Calculated properties

According to PBE, Co<sub>4</sub>NbTa [P-6m2] (+2.4% (0001) biaxial strain) has a computed energy gap of 0.00 eV.
At the RPBE level, monoclinic BiBaO<sub>3</sub> [C2/m] (strained +4.5% in shear between [010] and [001]) shows an E<sub>strained</sub> − E<sub>unstrained</sub> of 4.733 meV/atom and a shear stress component of 1.936 GPa.
According to PET-OMat-S (machine-learned potential), AlIn<sub>6</sub>Sb<sub>5</sub>As<sub>2</sub> [R3m] has a VRH shear modulus G of 19.55 GPa, a polycrystalline Young's modulus (Hill) of 50.52 GPa, a second-order elastic constant C<sub>11</sub> of 70.66 GPa, a second-order elastic constant C<sub>12</sub> of 28.65 GPa, a second-order elastic constant C<sub>13</sub> of 21.39 GPa and a second-order elastic constant C<sub>33</sub> of 80.78 GPa.
According to MACE-MPA-0 (machine-learned potential), Na2In2O3Se [Imm2] has an E<sub>f</sub> of -1.36 eV per atom.
At the PBEsol level, Al<sub>3</sub>PAs<sub>2</sub> [Imm2] (+2% axial strain along [010] at fixed cross-section) shows a lowest optical-branch frequency at the BZ center (negative for an imaginary mode) of 94.56 cm-1.
According to PBEsol, Sn<sub>2</sub>NF<sub>4</sub>I [Pmmm] has a cell volume per atom of 22.7 Å^3/atom.
According to PBE, BaK<sub>2</sub>Si<sub>4</sub> [Ima2] (+2.4% axial strain along [010] at fixed cross-section) has an E<sub>strained</sub> − E<sub>unstrained</sub> of 1.706 meV/atom and a tension-positive uniaxial stress of 0.714 GPa.
At the optB88-vdW level, Si<sub>4</sub>Ge<sub>3</sub>Sn [Cm] (+2.4% strain applied along the [010] axis) (remark: doubtful: the gap is so narrow that the bands may be crossed or inverted) shows a computed minimum direct band gap of 0.110 eV.
According to PBEsol, Ti<sub>3</sub>WSi<sub>4</sub> [Pm] (+0.5% strain applied along the [100] axis) has a maximum first-shell bond length around silicon of 2.726 Å and an average strain perpendicular to the loading direction of -0.132 %.
According to PBEsol, K4PbP2 [R-3m] has a bulk modulus B of 15 GPa.
At the PBEsol level, Co<sub>9</sub>Mo [P-6m2] shows a cell volume per atom of 10.9 Å^3/atom.
At the PBE+D3(BJ) level, Mo<sub>4</sub>S<sub>3</sub>Te<sub>5</sub> [Pm] (+3% biaxial (001) strain at constant perpendicular cell length) shows a near-Fermi-level density of states (DOS, window half-width ≈ 0.4 eV) of 0.406 states/eV per atom, an E<sub>strained</sub> − E<sub>unstrained</sub> of 22.73 meV/atom and a mean biaxial stress (tension positive) of 5.426 GPa.
At the LDA level, AgSn4 [P-6m2] shows an E<sub>f</sub> of 0.13 eV per atom.
According to PBE, Ru<sub>2</sub>GeSi [P2<sub>1</sub>] (-0.75% strain applied along the [010] axis) has a maximum first-shell bond length around ruthenium of 2.983 Å and an average strain perpendicular to the loading direction of 0.277 %.
At the optB88-vdW level, Ni<sub>5</sub>IrFe<sub>2</sub> [I4/mmm] shows a magnetization M of 1.18 μB/atom.
At the SevenNet-0+D3(BJ) (machine-learned potential) level, NdLaO<sub>3</sub> [P3m1] shows a lowest optical-branch frequency at the BZ center (negative for an imaginary mode) of 95.21 cm-1.
At the B3LYP+D3(BJ) level, PdLi<sub>2</sub>O<sub>2</sub> [Immm] (+2% (100) biaxial strain) shows a computed energy gap of 3.37 eV.
According to PBE, BiCuSCl<sub>2</sub> [Cmcm] (-3% strain applied along the [010] axis) has a cell length a of 4.127 Å, a cell parameter along the b axis of 12.74 Å, a lattice parameter c of 8.495 Å, a crystallographic density D<sub>x</sub> of 5.584 g cm⁻³, an average nearest-neighbour interatomic distance of 2.561 Å and a distance from bismuth to the closest atom in its first coordination shell of 2.728 Å. Measurements on BiCuSCl2 (Cmcm) find a = 3.969, b = 12.786, c = 8.597 Å (X-ray diffraction on powder and single crystals, on the paper's own axes).
At the PBE level, rutile TiO<sub>2</sub> [P4<sub>2</sub>/mnm] (-1.5% (001) biaxial strain) shows a hole eff. mass (directional harmonic avg.) of 2.069 mₑ, an E<sub>strained</sub> − E<sub>unstrained</sub> of 5.202 meV/atom and a mean biaxial stress (tension positive) of -5.288 GPa. Experiment gives unstrained TiO2 (anatase, I41/amd) a hole mass of 0.8 m_e.
At the HSE03 level, NaBrF [I4/mmm] shows a computed minimum direct band gap of 2.125 eV.
According to rVV10, SiSeBr<sub>2</sub> [C2/m] (constrained to the SiTeBr<sub>2</sub> lattice) has a near-Fermi-level density of states (DOS, window half-width ≈ 0.2 eV) of 0.322 states/eV per atom.
According to SevenNet-0 (machine-learned potential), MgYLuO4 [I4mm] (remark: without LO-TO splitting) has a highest optical phonon frequency at Γ of 828 cm-1.
According to rSCAN, VLaNaO<sub>4</sub> [I4mm] (ferromagnetic) has a largest local magnetic moment (spin contribution) of 0.972 μB.
According to LDA, Zn<sub>3</sub>Cs<sub>2</sub>N<sub>2</sub>Se [P6/mmm] has a hole eff. mass (directional harmonic avg.) of 0.764 mₑ.